Calculated properties

Compound, Space group, Method, Result, measured
Sr2InRhO6 (strontium indium rhodium oxide), "P21/c, No. 14", r2SCAN meta-GGA, heat of formation -2.0 eV per atom, -
intermetallic ZnGaAl4, "Cmcm, No. 63", r2SCAN meta-GGA, reflectivity at 450 nm 88 %; reflectivity at 550 nm 85 %; reflectivity at 633 nm 85 %; reflectivity at 650 nm 85 %, -
NaBi2OsO6, R3, r2SCAN meta-GGA, E_above_hull 35 meV per atom; E_coh 4.41 eV per atom; ρ 8.79 g cm⁻³; formation energy per atom including spin-orbit coupling -1.237 eV per atom, -
Pb3O2(SO3), "Cmc21, No. 36", r2SCAN+rVV10, heat of formation -1.4 eV per atom, -
C10H4Cl2N2S, P-1, r2SCAN+rVV10, elastic tensor component C11 22.5 GPa; elastic tensor component C12 2.2 GPa; elastic tensor component C13 4.9 GPa; elastic tensor component C22 32.7 GPa; elastic tensor component C23 7.8 GPa; elastic tensor component C33 27.7 GPa, -
CsRu(SO4)2, C2/m, r2SCAN meta-GGA, calculated smallest direct gap 0.76 eV, -
CsCl-type YRh, -, r2SCAN meta-GGA, mean atomic volume 20 Å3/atom, volume 19.77 Å³/atom (diffraction)
intermetallic Ti8Rh7Al15, "Imm2, No. 44", r2SCAN meta-GGA, shortest Rh–Al bond length 2.48 angstrom; shortest Ti–Rh bond length 2.54 angstrom; shortest Ti–Al bond length 2.58 angstrom, -
elpasolite Rb2NaAlF6, -, HSE06 hybrid DFT, calculated E_gap 9.5 eV, -
PbZrO4 (lead zirconium oxide), "I41md, No. 109", r2SCAN meta-GGA, energy offset between the first and second valence bands 0.40 eV, -
Y10Al3Bi3, P-62m, r2SCAN meta-GGA, electron population outside the atomic regions per formula unit 0.23, -
Sr2NiCoO6 (strontium nickel cobalt oxide), "I4/mmm, No. 139", r2SCAN meta-GGA, spin-wave bandwidth 105 meV, -
Ca2CdAsP, "Cmc21, No. 36", r2SCAN+rVV10, E_above_hull 0.0 meV per atom; E_coh 3.58 eV per atom; ρ 4.07 g cm⁻³, -
InBrF, "C2/m, No. 12", r2SCAN+rVV10 shifted to the HSE06 gap, refractive index n (λ → ∞) 1.94; ε∞ 3.78; n at 589 nm 2.03; birefringence in the long-wavelength limit 0.320; optical birefringence at 589 nm 0.418; Abbe number 13, -
intermetallic HfAgZn14, "Amm2, No. 38", r2SCAN meta-GGA, mean atoms-in-molecules (AIM) charge on Hf 1.32 e; mean atoms-in-molecules (AIM) charge on Ag -0.42 e; mean atoms-in-molecules (AIM) charge on Zn -0.06 e, -
Lu6FeSb2 (lutetium iron antimonide), "P-62m, No. 189", r2SCAN+SOC, magneto-crystalline anisotropy energy density K_MCA 0.59 MJ/m³; magnetic anisotropy energy (MAE) 0.83 meV per magnetic atom, -
Li5La5Si4N12, "P-4b2, No. 117", r2SCAN shifted to the HSE06 gap, photon energy at which the direct absorption coefficient reaches 1 μm⁻¹ 3.72 eV; calculated absorption onset relative to the band gap 0.19 eV; photon energy at which the direct absorption coefficient reaches 10 μm⁻¹ 4.13 eV; direct absorption coefficient at 589 nm 0.00 per μm; η_max of an ideal 0.5 μm thick solar cell (direct transitions only) 0.6 %, -
intermetallic Hf2CuIn, "P4/mmm, No. 123", r2SCAN meta-GGA, absorptive part of the interband relative permittivity at 0.5 eV 85; absorptive part of the interband relative permittivity at 0.75 eV 62; absorptive part of the interband relative permittivity at 1 eV 39; absorptive part of the interband relative permittivity at 1.25 eV 26; absorptive part of the interband relative permittivity at 1.5 eV 30; absorptive part of the interband relative permittivity at 2 eV 15, -
Ta5W4Mo, P4/mmm, r2SCAN meta-GGA, Ta 5d PDOS at EF (states/eV/Ta atom) 0.49; W 5d PDOS at EF (states/eV/W atom) 0.78; Mo 4d PDOS at EF (states/eV/Mo atom) 0.73, -
Li2PaUO6 (lithium protactinium uranium oxide), "R-3, No. 148", r2SCAN meta-GGA, U local moment 0.90 μB, -
intermetallic Ti3RhIr2Ga3, "P-62m, No. 189", r2SCAN meta-GGA, K0 194 GPa, -
Sr3AuAl3Si2 (strontium gold aluminum silicide), "P-62m, No. 189", r2SCAN meta-GGA, Sr 4d PDOS at EF (states/eV/Sr atom) 0.081; Au 5d PDOS at EF (states/eV/Au atom) 0.072; Al 3p PDOS at EF (states/eV/Al atom) 0.11; Si 3p PDOS at EF (states/eV/Si atom) 0.14, -
Sc2Au3Al5, Cmc21, r2SCAN meta-GGA, mean atoms-in-molecules (AIM) charge on Sc 1.56 e; mean atoms-in-molecules (AIM) charge on Au -3.46 e; mean atoms-in-molecules (AIM) charge on Al 1.45 e, -
intermetallic ScNiAl3, "Pnma, No. 62", r2SCAN meta-GGA, Sc 3d PDOS at EF (states/eV/Sc atom) 0.91; Ni 3d PDOS at EF (states/eV/Ni atom) 0.34; Al 3p PDOS at EF (states/eV/Al atom) 0.25, -